AsHLaLi [No. 187]
functional: r²SCAN
theoretical lowest direct bandgap: 1.68 eV

ClHgO3P [No. 4]
functional: HSE06
theoretical lowest direct bandgap: 4.47 eV

BaY2Si2O7F2 [P-1]
functional: HSE06
theoretical lowest direct bandgap: 7.00 eV

tellurobismuthite (dibismuth tritelluride)
functional: rev-vdW-DF2
theoretical lowest direct bandgap: 0.31 eV
expt.: smallest direct gap 0.18 eV

sodium beryllium hydride (NaBeH3) [No. 167]
functional: HSE06
theoretical lowest direct bandgap: 4.36 eV
crystallographic density Dx: 0.98 g/cc
formation energy ΔEcp relative to the most competing phases: 141 meV/atom

praseodymium orthoaluminate (PrAlO3) [No. 167]
functional: r²SCAN
remark: 4f levels left out
theoretical lowest direct bandgap: 4.58 eV

cesium bismuth oxide (Cs3BiO3) [No. 198]
functional: r2SCAN+rVV10
theoretical lowest direct bandgap: 3.58 eV

BSe3Tl [No. 9]
functional: HSE06
theoretical lowest direct bandgap: 2.13 eV

BaPdF6 [R-3m]
functional: HSE06
theoretical lowest direct bandgap: 4.36 eV

platinum uranium oxide (PtUO4) [No. 71]
functional: HSE06
theoretical lowest direct bandgap: 2.05 eV

CsSnBr2Cl [P21/c]
functional: HSE06
theoretical lowest direct bandgap: 3.00 eV
theoretical band gap with SOC: 2.94 eV
expt.: CsSnBr2Cl (alloy, Pm-3m): band gap 2.1 eV (diffuse reflectance)

lithium mercury tin selenide (Li2HgSnSe4) [No. 82]
functional: HSE06
theoretical lowest direct bandgap: 2.16 eV
crystallographic density Dx: 5.08 g/cc
formation energy ΔEcp relative to the most competing phases: -17 meV/atom
expt.: Li2HgSnSe4 (Pmn21): band gap 1.93 eV (single crystal), density 5.219 g/cm³ (single crystal, calculated from X-ray cell)

monoclinic LaTaO4 [P21/c]
functional: HSE06
theoretical lowest direct bandgap: 5.17 eV

mercury vanadium oxide (HgVO3) [No. 14]
functional: r2SCAN+rVV10
theoretical lowest direct bandgap: 2.36 eV

Se4SiSn2 [No. 7]
functional: r²SCAN
theoretical lowest direct bandgap: 1.17 eV

PbI2 [P63/mmc]
functional: HSE06
theoretical lowest direct bandgap: 3.00 eV
expt.: PbI2 (P-3m1): band gap 2.6 eV (300 K)